PNSe (I212121) / TASK / hole eff. mass (directional harmonic avg.) 0.950 m0
low-cristobalite GaPO4 / LDA / mean atomic volume 13 Å³ per atom; vs experimental value: volume = 13.89 Å³/atom (diffraction)
BaAg2Br8 (I422), -1% uniaxial strain along [110] / r2SCAN (remark: doubtful: it relaxed to a cell whose proportions differ from the given one's by over 8%) / mean atomic volume 34 Å³ per atom
gold tin arsenide (AuSnAs) (P3m1) / PBEsol / computed energy band gap 0.0 eV
LiAgIn2Te4 (I-4) / r2SCAN / hole eff. mass (directional harmonic avg.) 0.326 m0
lithium magnesium platinum antimonide (LiMgPtSb) (F-43m) / r2SCAN+SOC / computed energy band gap 0.0 eV
magnesium niobium oxide (Mg4Nb2O9) (P63/m) / PBEsol / compression modulus 127 GPa
FeAs2O (Pmc21) / r2SCAN+D3(BJ) / longest O bond length in the first coordination shell 1.927 Å
Al6MoWCo4 intermetallic (I4/mmm) / PBEsol / density of states N(E) averaged over approximately E_F ± 0.4 eV 0.614 states/eV per atom / DOS spin polarization near E_F 1.21 % / maximum spin magnetic moment on a single atom 0.067 Bohr magnetons
Ca2Au3 intermetallic (P-3m1), using the Ca2Cu3 cell parameters / r2SCAN / density of states N(E) averaged over approximately E_F ± 0.2 eV 0.348 states/eV per atom / intraband plasma frequency ω_p (isotropic average) 3.675 eV / in-plane Drude plasma frequency 3.814 eV / c-axis unscreened plasma energy 3.380 eV / ρ_0λ averaged over transport directions 23.39 10⁻¹⁶ Ω m² / basal-plane ρλ 22.64 10⁻¹⁶ Ω m²
NaIn2GaI4 (P2/m) / PBEsol / Debye temperature derived from elastic moduli 130.1 K
InCuSSe (I212121), -2.25% [001] uniaxial strain / WC / E_strain 1.496 meV per atom / uniaxial stress (tension positive) -0.877 GPa
In2Y2Se5S (Cm), -4.5% [001] uniaxial strain, lateral dimensions fixed / LDA / E_strain 14.83 meV per atom / uniaxial stress (tension positive) -4.062 GPa
SrRuGa3 (I4mm) / r2SCAN / density 6.484 g/cm³ / average distance from each atom to its closest neighbor 2.628 Å / unit-cell parameter a 4.361 Å / unit-cell parameter c 10.72 Å / Ga-site bond distance averaged over the first neighbor shell 2.609 Å
hafnium molybdenum nitride (Hf2MoN) (Immm) / PBEsol / lowest ω_opt(Γ) (< 0 if imaginary) 121.0 cm-1
calcium aluminum tin hydride (CaAlSnH) (P3m1) / PET-OMat-S+D3(BJ) (machine-learned potential) / mean atomic volume 20 Å³ per atom
Sn3SSe5 (R3) / MACE-MPA-0+D3(BJ) (machine-learned potential) / lowest ω_opt(Γ) (< 0 if imaginary) 59.79 cm-1
rock salt BaO (Fm-3m), P = 2 GPa / PBEsol (remark: without LO-TO splitting) / highest optical phonon frequency at Γ 94 cm-1; vs experimental value: BaO (Fm-3m) at ambient pressure: highest zone-centre phonon = 146 cm⁻¹ (infrared TO mode)
Ti6PdSn intermetallic (Pm-3) / PET-OMAD-S (machine-learned potential) (remark: without LO-TO splitting) / highest optical phonon frequency at Γ 274 cm-1
niobium titanium silicide (NbTiSi) (Fmmm) / SOGGA / formation energy per atom -0.8 eV atom⁻¹
AuAgBaSiSe4 (C2) / PBEsol+D3 / CBM effective mass 0.24 m0
LuGaTe3 (Cmc21) / PET-OMat-S+D3(BJ) (machine-learned potential) / mean atomic volume 32 Å³ per atom
strontium tungsten oxide (Sr2WO5) (C2/c), +1.2% (001) biaxial strain / HSE06 / longest W bond length in the first coordination shell 1.927 Å / relative change in the (001) interplanar spacing -0.422 %
Na4H2O2BrCl (Pm) / LDA (remark: doubtful: it includes the strain energy of another functional's geometry) / formation energy per atom -1.7 eV atom⁻¹